Crystal; Space group; System; Theory; Remark; Result; lab value
Ta2W; I4/mmm; -; SCAN; -; "density of states within about 0.2 eV of the Fermi level 0.938 states/eV per atom; mean Fermi velocity 5.183 10⁵ m/s"; -
Cr2AlB; P63/mmc; -0.8% strain applied along the [11-20] axis; GGA-PBEsol; -; lowest optical phonon at the zone centre (negative if imaginary) 114.3 cm⁻¹; -
Ba2PtO4; Pbam; -; HSE12; without LO-TO splitting; top optical phonon 604 cm-1; -
Mg4Te3S; P-43m; -; vdW-DF3-opt2; -; energy of formation -1.02 eV/atom; -
Pd2AlSn3; Pn-3m; -; PET-OMAD-S (machine-learned potential); -; energy of formation -0.46 eV/atom; -
In3Al2PAs4; R3m; -; mTASK; -; mean electron mass 0.11 m_e; -
C15 TiCo2; Fd-3m; -; DFT-LDA; -; volume 11.4 Å³/atom; volume 12.55 Å³/atom (diffraction)
half-Heusler MgPdSb; -; -; r2SCAN-L; -; "density of states within about 0.2 eV of the Fermi level 0.426 states/eV per atom; mean Fermi velocity 7.874 10⁵ m/s"; -
MnFePt2Ni4; C222; -; r2SCAN meta-GGA; -; volume 12.4 Å³/atom; -
Ga2SbSe4; I4/m; -; LAK; -; calculated band gap 0.00 eV; -
Mg2GeO4; Imma; -; r2SCAN+D3(BJ); doubtful; hole mass (harmonic mean over directions) 2.436 m_e; -
In5PBi2Sb2; R3m; in the unit cell of Ga5PBi2Sb2; DFT-LDA; -; calculated band gap 0.00 eV; -
NaSe; P-62m; -; PET-MAD-S 1.6 (machine-learned potential); -; volume 25.9 Å³/atom; -
BiSBr; P21/m; -; r2SCAN+D4+SOC; -; calculated band gap 1.09 eV; BiSBr (Pnma): optical gap 1.96 eV (optical absorption)
AlSb; F-43m; -; GGA-PBEsol; -; "mean lattice thermal conductivity at 300 K 41.38 W/(m K); mean lattice thermal conductivity at 300 K with a single isotope of each element 42.30 W/(m K)"; thermal conductivity 0.56 W/(cm K) (zincblende, polycrystal, 300 K, large grain)
CdPdAu6; I4/mmm; at 2 GPa; MS-B86bl; -; volume 16.8 Å³/atom; -